{"compound": "corundum-type gallium(III) oxide", "system": "Nb_Ga defect, 1 in every 16 substituted", "method": "DFT-HSE06", "calculated widest band gap in the vicinity of the Fermi level [eV]": 4.047, "calculated electronic gap between occupied and empty levels [eV]": 0.528, "net spin magnetisation per cell [Bohr magnetons]": 2, "max. atomic spin moment ms [Bohr magnetons]": 1.520, "lab value": "undoped Ga2O3 (α, corundum, R-3c): band gap = 5.1 eV"}
{"compound": "ordered Ga0.75Al0.25P", "space_group": "I2_12_12_1", "method": "DD-PBE0", "calculated widest band gap in the vicinity of the Fermi level [eV]": 2.165, "calculated electronic gap between occupied and empty levels [eV]": 2.165}
{"compound": "B3 zinc oxide", "method": "r2SCAN+rVV10", "calculated widest band gap in the vicinity of the Fermi level [eV]": 1.063, "calculated electronic gap between occupied and empty levels [eV]": 1.063, "lab value": "band gap = 3.27 eV (zinc blende)"}
{"compound": "GaAlBAs3", "space_group": "Pm", "system": "Si_Ga defect (site 1 of 2), 1 in every 4 substituted", "method": "PBEsol+D3", "calculated widest band gap in the vicinity of the Fermi level [eV]": 0.662, "calculated electronic gap between occupied and empty levels [eV]": 0.000}
{"compound": "tristrontium dibismuthide", "space_group": "R-3c", "system": "Sn_Bi defect, 1 in every 12 substituted", "method": "DFT-HSE06", "calculated widest band gap in the vicinity of the Fermi level [eV]": 0.458, "calculated electronic gap between occupied and empty levels [eV]": 0.458, "net spin magnetisation per cell [Bohr magnetons]": 1, "max. atomic spin moment ms [Bohr magnetons]": 0.391}
{"compound": "Ca2SnO4", "space_group": "Pbam", "system": "Si substituting for Sn, 1 in 4", "method": "HISS", "calculated widest band gap in the vicinity of the Fermi level [eV]": 5.414, "calculated electronic gap between occupied and empty levels [eV]": 5.414, "lab value": "undoped Ca2SnO4 (Pbam): band gap = 5.05 eV"}
{"compound": "GaAl6N7", "space_group": "Imm2", "system": "Si_Al defect (site 3 of 3), doped with 16.7% silicon", "method": "DFT-HSE06", "calculated widest band gap in the vicinity of the Fermi level [eV]": 3.797, "calculated electronic gap between occupied and empty levels [eV]": 0.000}
{"compound": "GaAl2P2As", "space_group": "Cm", "system": "V_P (q = 0) defect (next to 3 Al and 1 Ga), 36-site supercell", "method": "revTPSS", "calculated widest band gap in the vicinity of the Fermi level [eV]": 1.141, "calculated electronic gap between occupied and empty levels [eV]": 0.000}
{"compound": "ordered In0.5Ga0.5N", "space_group": "Amm2", "system": "In_Ga (q = 0) defect (site 1 of 2), 32-site supercell", "method": "r2SCAN+rVV10", "calculated widest band gap in the vicinity of the Fermi level [eV]": 0.621, "calculated electronic gap between occupied and empty levels [eV]": 0.621, "lab value": "In0.5Ga0.5N (alloy, wurtzite, P63mc): band gap = 1.75 eV (film, 295 K, optical absorption)"}
{"compound": "chalcopyrite silver thiogallate", "system": "W_Ga defect, 1 in every 10 substituted", "method": "evGW@r2SCAN", "calculated widest band gap in the vicinity of the Fermi level [eV]": 1.507, "calculated electronic gap between occupied and empty levels [eV]": 0.369, "lab value": "undoped AgGaS2 (chalcopyrite, I-42d): band gap = 2.69 eV (300 K, direct)"}
{"compound": "hafnium germanate", "space_group": "P-42_1m", "method": "HISS", "calculated widest band gap in the vicinity of the Fermi level [eV]": 5.624, "calculated electronic gap between occupied and empty levels [eV]": 5.624}
{"compound": "cadmium selenide", "space_group": "Fm-3m", "system": "Hf_Cd defect, doped with 12.5% hafnium", "method": "DFT-HSE06", "calculated widest band gap in the vicinity of the Fermi level [eV]": 0.444, "calculated electronic gap between occupied and empty levels [eV]": 0.000, "lab value": "undoped CdSe (phase not stated): band gap = 1.7 eV (bulk macrocrystals)"}
{"compound": "Zn6AgTi7O21", "space_group": "P1", "system": "middle impurity pair", "method": "r2SCANh", "calculated widest band gap in the vicinity of the Fermi level [eV]": 2.214, "calculated electronic gap between occupied and empty levels [eV]": 1.099, "net spin magnetisation per cell [Bohr magnetons]": 2, "max. atomic spin moment ms [Bohr magnetons]": 0.750}
{"compound": "MgCd5S2Te4", "space_group": "Cm", "method": "evGW0@PBEsol", "calculated widest band gap in the vicinity of the Fermi level [eV]": 0.995, "calculated electronic gap between occupied and empty levels [eV]": 0.995}
{"compound": "KLi6TaO6", "space_group": "R-3m", "system": "neutral Ta vacancy, 56-atom cell", "method": "DFT-HSE06", "calculated widest band gap in the vicinity of the Fermi level [eV]": 3.560, "calculated electronic gap between occupied and empty levels [eV]": 1.193, "net spin magnetisation per cell [Bohr magnetons]": 5, "max. atomic spin moment ms [Bohr magnetons]": 0.706}
{"compound": "BaB2GeO6", "space_group": "R-3", "method": "HISS", "calculated widest band gap in the vicinity of the Fermi level [eV]": 7.180, "calculated electronic gap between occupied and empty levels [eV]": 7.180}
{"compound": "In4Ga2P5As", "space_group": "Cm", "system": "neutral P vacancy (site 3 of 5), 36-atom cell", "method": "DFT-HSE06", "calculated widest band gap in the vicinity of the Fermi level [eV]": 0.445, "calculated electronic gap between occupied and empty levels [eV]": 0.000}
{"compound": "Mg3Cd3S4Te2", "space_group": "P3m1", "method": "GW (G₀W₀@r2SCAN)", "calculated widest band gap in the vicinity of the Fermi level [eV]": 0.975, "calculated electronic gap between occupied and empty levels [eV]": 0.975}
{"compound": "monoclinic magnesium tungstate", "system": "Re_W defect, 1 in every 4 substituted", "method": "DFT-HSE06", "calculated widest band gap in the vicinity of the Fermi level [eV]": 2.466, "calculated electronic gap between occupied and empty levels [eV]": 1.765, "net spin magnetisation per cell [Bohr magnetons]": 1, "lab value": "undoped MgWO4 (wolframite, P2/c): band gap = 4.06 eV (direct, optical absorption)"}
{"compound": "Te2O3F2", "space_group": "P-1", "method": "mTASK", "calculated widest band gap in the vicinity of the Fermi level [eV]": 4.885, "calculated electronic gap between occupied and empty levels [eV]": 4.885}
{"compound": "CsMnBiCl6", "space_group": "P312", "system": "Bi_i (q = 0) defect, 27-site supercell", "method": "DFT-HSE06", "calculated widest band gap in the vicinity of the Fermi level [eV]": 1.994, "calculated electronic gap between occupied and empty levels [eV]": 1.994, "net spin magnetisation per cell [Bohr magnetons]": 14, "max. atomic spin moment ms [Bohr magnetons]": 4.569}
{"compound": "In2AlAs2Sb", "space_group": "I-4m2", "method": "DFT-HSE06", "calculated widest band gap in the vicinity of the Fermi level [eV]": 0.713, "calculated electronic gap between occupied and empty levels [eV]": 0.713}
{"compound": "RbMgBO3", "space_group": "P2_13", "method": "DD-RSH-CAM", "calculated widest band gap in the vicinity of the Fermi level [eV]": 8.849, "calculated electronic gap between occupied and empty levels [eV]": 8.849}
{"compound": "wolframite-type indium vanadate", "space_group": "P2/c", "system": "H_O defect (4-fold site), 1 in every 32 substituted", "method": "mBEEF", "remark": "doubtful: the cells may differ in a second way, such as a distortion that only some of them made, so their differences needn't come from the stated change", "calculated widest band gap in the vicinity of the Fermi level [eV]": 1.814, "calculated electronic gap between occupied and empty levels [eV]": 0.827}